Simulation summary

* thortveitite-type cadmium pyroarsenate, (001)-plane biaxial strain: -0.75%: PET-MAD-S 1.6 (machine-learned potential) strain energy E_s 0.544 meV/atom, half-trace of the in-plane stress tensor (compression negative) -0.854 GPa
* YAlO3 [R-3c], -3.6% uniaxial strain along [0001]: DFT-PBEsol (remark: doubtful) lowest optical-branch frequency at the BZ center (negative for an imaginary mode) 88.56 1/cm
* copper gallium oxide [R-3m, no. 166], lattice fixed to that of CuInO2: DFT-PBEsol density of electronic states g(E) within roughly 0.2 eV on either side of the Fermi level 0.275 states/eV per atom, mean carrier speed at the Fermi energy 1.196 10⁵ m/s
* MgCdAlGa3O8 [R3m, no. 160]: MACE-MPA-0 (machine-learned potential) E_form -2.23 eV atom⁻¹
* LaAu3GeAl [P2/m]: PET-OMat-S (machine-learned potential) (remark: without LO-TO splitting) highest optical phonon frequency at Γ 282 1/cm
* GaAlAsP [Pmm2, no. 25], at 3 GPa: GW (G₀W₀@PBE) calculated E_g^dir 2.072 eV
* ScGa3O6 [Cm]: DFT-PBE calculated E_g^dir 2.812 eV
* TlO4Cl [F-43m, no. 216], (110)-plane biaxial strain: +0.75%: DFT-PBE (remark: doubtful) hole effective mass (harmonic mean over directions) 3.482 m_0
* tau-AlMn [P4/mmm]: DFT-PBE lattice constant a 2.751 angstrom, c lattice constant 3.494 angstrom, density 5.145 g cm⁻³, average distance from each atom to its closest neighbor 2.615 angstrom; vs measured: a = 2.773, c = 3.608 Å (powder, synchrotron X-ray diffraction); AlMn (τ (L1_0), P4/mmm): density 5.2 g/cm³
* SnZnS2 [R3m]: rev-vdW-DF2 hole effective mass (harmonic mean over directions) 0.553 m_0, G_Hill 15.10 GPa, Hill-averaged Young's modulus 38.27 GPa, C11 81.46 GPa, C12 28.64 GPa
* Na2InCl3 [P-3m1, no. 164]: PET-OMAD-S (machine-learned potential) G_Hill 11.94 GPa, Hill-averaged Young's modulus 30.69 GPa, C11 35.41 GPa, C12 13.02 GPa, C13 19.32 GPa, C33 44.07 GPa
* CdHgSTe [R3m, no. 160], (0001)-plane biaxial strain: +3%: DFT-HSE06 calculated E_g^dir 0.226 eV